DFT results

Crystal; Symmetry; Case; expt.; Theory; Remark; Result
2H-CuAlO2; P63/mmc; -; -; HSEsol; -; calculated min. direct gap 4.008 eV
Ni3Pd; P-6m2; -; -; PBE; -; "ρ_calc 9.581 g/cm^3; mean distance to the closest neighbouring atom 2.503 Å; a 2.611 Å; unit-cell edge length c 8.296 Å; average distance from the Ni site to its 12 nearest neighbors 2.571 Å"
Sc₄YN₅; R3̄m; -; -; PBE; -; ΔHf -1.85 eV/atom
SiO2; Pna21; -3% biaxial strain in the (001) plane; unstrained SiO2 (P42/mnm): optical gap = 8.75 eV (single crystal, 290 K, optical absorption threshold); HSE06@PBE; -; calculated min. direct gap 7.538 eV
barium vanadium sulfide; P6₃/mmc; -; -; r2SCAN; -; "N(E) within ~0.2 eV of EF 0.575 states/eV per atom; spin polarisation near the Fermi level 80.01 %; maximum local spin moment 1.101 μB"
copper thiophosphate; Pm; -; -; LDA; -; N(E) within ~0.4 eV of EF 0.425 states/eV per atom
In4AlGaAs4Sb2; P3m1; -0.8% uniaxial strain along [1-100]; -; PBEsol; -; avg. transverse strain εT 0.253 %
ordered Zr₀.₅Ti₀.₅O₂; Cmmm; +3% shear strain between [100] and [010]; -; PBEsol; -; "mean distance to the closest neighbouring atom 1.987 Å; d_min(Ti–first shell) 1.957 Å; longest center-to-vertex distance in the Ti coordination polyhedron 1.993 Å"
TaNbRu₅Co; Immm; +3% uniaxial strain along [100]; -; PBEsol; -; N(E) within ~0.2 eV of EF 1.208 states/eV per atom
WVS₄; -; two-dimensional crystal; -; r2SCAN; -; N(E) within ~0.2 eV of EF 0.450 states/eV per atom
ScLaAl₂O₆; P3̄m1; -; -; GW (G0W0 from PBE); -; calculated min. direct gap 5.508 eV
LaInTe₃; P3m1; -; -; r2SCAN+D3(BJ); -; bulk modulus 27 GPa
ordered GeS₀.₂Te₀.₈; I4/mmm; at 1 GPa; -; PBE; doubtful: the gap is so narrow that the bands may be crossed or inverted; calculated min. direct gap 0.058 eV
hexagonal YAlO3; P63/mmc; -; -; PBE; -; calculated energy gap 3.75 eV
ordered Zn₀.₅Cd₀.₅SiO₃; Cm; +1.5% biaxial strain in the (010) plane; -; PBEsol; -; V/N 9.8 A^3/atom
lead metagermanate; Cm; -1% uniaxial strain along [100]; unstrained PbGeO3 (R-3): volume = 17.08 Å³/atom (293 K, diffraction); LDA; -; V/N 14.2 A^3/atom